Simulation summary

compound  symmetry  theory  volume per atom [A^3/atom]  experiment
CaCr$_3$O$_{14}$P$_4$  No. 14  r2SCAN+U  12.1  -
CSc$_3$Zn  No. 74  DFT-r2SCAN  17.9  -
B$_2$Li$_2$S$_5$  No. 63  DFT-r2SCAN  19.9  volume = 19.45 Å³/atom (diffraction)
K2Au3  Immm  DFT-r2SCAN  27.0  volume = 27.04 Å³/atom (diffraction)
CLa$_5$Pb$_3$  No. 193  DFT-r2SCAN  31.2  -
LiO$_8$Pa$_3$  No. 221  DFT-HSE06  12.4  -
CaIr$_2$O$_6$  No. 162  DFT-r2SCAN  12.9  -
Ir$_3$S$_8$  No. 148  DFT-PBEsol  16.2  -
Bi3Te4  R-3m  vdW-DF-cx  33.6  -
ilmenite-type TlSbO3  R-3  r2SCAN+rVV10  17.2  TlSbO3 (P6322): volume = 17.40 Å³/atom (diffraction)
Al$_5$Bi$_3$O$_{12}$  No. 230  DFT-r2SCAN  11.5  -
K2NaInAs2  Ibam  DFT-HSE06  29.6  volume = 29.26 Å³/atom (diffraction)